DFT results

Crystal, Symmetry, System, Method, Remark, Result, experiment
Ni4SiGe3, Pm, +2.4% shear strain between [001] and [100], LDA, -, mean nearest-neighbor separation 2.289 angstrom; shortest Ge nearest-neighbour distance 2.278 angstrom; maximum distance from Ge to its first-shell neighbors 2.801 angstrom, -
Pb4Se3Te, R-3m, -, PET-MAD-S 1.6 (machine-learned potential), -, formation energy from the elements -0.64 eV/atom, -
PbGeSTe, Pmm2, constrained to the PbSnSTe lattice, PET-OMAD-S (machine-learned potential), -, lowest zone-center optical phonon frequency (negative if imaginary) -168.6 1/cm, -
α-SnSe, Pnma, -, GLLB-SC, -, calculated band-gap energy 1.15 eV, "band gap 0.8 eV (orthorhombic layered (GeS type), single crystal, 300 K, optical reflectance)"
MnFeNi2, Pmmm, -, PBEsol, -, formation energy from the elements -0.04 eV/atom, -
Hf3VC2N2, R3m, -, PET-OMAD-S (machine-learned potential), -, formation energy from the elements -1.31 eV/atom, -
InAlPAs, Pmm2, -1.2% isotropic strain within the (001) plane, GW (G₀W₀@PBE), -, calculated band-gap energy 1.53 eV, -
Sc2LuAlO6, P-6m2, -, MACE-MPA-0+D3(BJ) (machine-learned potential), -, lowest zone-center optical phonon frequency (negative if imaginary) -120.6 1/cm, -
rutile (titania), -, -2% isotropic strain within the (001) plane, HSEsol, -, calculated minimum vertical band gap 3.306 eV, "unstrained TiO2 (rutile, P42/mnm): smallest direct gap 3.2 eV"
TiVO3, R3c, -, PBEsol, -, formation energy from the elements -2.69 eV/atom, -
CuAl2CGe, P3m1, -, PBEsol, doubtful: it includes the strain energy of another functional's geometry, formation energy from the elements 0.28 eV/atom, -
Ge3Sb2S3Te3, Cm, "+1.5% biaxial strain in the (100) plane, other dimensions held", r2SCAN, -, mean nearest-neighbor separation 2.552 angstrom; shortest Te nearest-neighbour distance 2.722 angstrom; maximum distance from Te to its first-shell neighbors 3.419 angstrom, -
ordered MoS0.5Se1.5, Imm2, +1% isotropic strain within the (010) plane, r2SCAN+D3(BJ), -, me* 0.63 m0, -
ordered SnS1.75Se0.25, P3m1, -, SevenNet-l3i5+D3(BJ) (machine-learned potential), -, elastic constant C44 7.66 GPa; ν_VRH 0.272, -
CoNi3Ge2Si2, Pmm2, "under uniaxial strain of -3.6% in the [010] direction, other dimensions fixed", r2SCAN, -, "electronic density of states near the Fermi level (within about 0.4 eV) 0.335 states/eV per atom; energy difference ΔE with respect to the unstrained lattice 10.46 meV atom⁻¹; uniaxial stress (+ tensile, − compressive) -7.724 GPa", -
TlGeI3, R3m, -, PBEsol, -, hole eff. mass (directional harmonic avg.) 0.074 m0, -
WMo3Se3Te5, Pm, -3% biaxial strain in the (001) plane, r2SCAN, -, electronic density of states near the Fermi level (within about 0.4 eV) 0.250 states/eV per atom, -
Sn2Ge3SiN8, Cm, -, PET-OMAD-S (machine-learned potential), -, V/N 10.7 A^3/atom, -
Mn3NiF8, P-42m, -, PET-OMat-S (machine-learned potential), doubtful; without LO-TO splitting, highest Γ-point phonon frequency 448 1/cm, -
Rb3PtO2, P42/mnm, -, PBE, -, a-axis lattice constant 6.505 angstrom; length of lattice vector c 7.505 angstrom; ρ_calc 5.055 g/cm^3; mean nearest-neighbor separation 2.412 angstrom, -
Zr2W2C3, R3m, -, PBEsol, -, calculated band-gap energy 0.00 eV, -
HfMoZrWO8, P2, -, CHGNet 0.3.0 (machine-learned potential), without LO-TO splitting, highest Γ-point phonon frequency 658 1/cm, -
TaW, Cmme, +1% isotropic strain within the (100) plane, r2SCAN, -, maximum distance from Ta to its first-shell neighbors 3.352 angstrom; out-of-plane strain ε⊥ for the (100) orientation -1.000 %, -
HfTiS4, P-3m1, +1% biaxial strain in the (0001) plane, HSE06, -, calculated minimum vertical band gap 1.020 eV, -
ZrSi4CGe4, Imm2, -, r2SCAN, -, V/N 20.0 A^3/atom, -
Sr2PbTiO6, Amm2, -, r2SCAN, -, me* 0.65 m0, -
Sr4ScNbS8, C2/m, -, MACE-MPA-0 (machine-learned potential), without LO-TO splitting, highest Γ-point phonon frequency 392 1/cm, -
Li6O2ClI, P4/mmm, -, PBE, -, elastic constant C33 75.11 GPa; elastic constant C44 40.78 GPa, -
tetragonal stannous oxide, -, -, r2SCAN+D3(BJ), -, a-axis lattice constant 3.801 angstrom; length of lattice vector c 4.770 angstrom; ρ_calc 6.493 g/cm^3; mean nearest-neighbor separation 2.221 angstrom; shortest O nearest-neighbour distance 2.221 angstrom; maximum distance from O to its first-shell neighbors 2.221 angstrom, "a = 3.81, c = 4.82 Å (B10 type), density 6.446 g/cm³ (tetragonal)"
ordered Mg0.5Cd0.5Te, R3m, -, PBEsol, -, formation energy from the elements -0.60 eV/atom, -
ZrWC2, Pmm2, under uniaxial strain of -2% in the [001] direction, r2SCAN, -, "electronic density of states near the Fermi level (within about 0.2 eV) 0.675 states/eV per atom; avg. Fermi velocity vF 3.138 10⁵ m/s; energy difference ΔE with respect to the unstrained lattice 6.136 meV atom⁻¹; uniaxial stress (+ tensile, − compressive) -8.216 GPa", -
ordered Mg0.5Hg0.5Cl2, -, freestanding sheet, PET-OMat-S (machine-learned potential), -, formation energy from the elements -1.38 eV/atom, -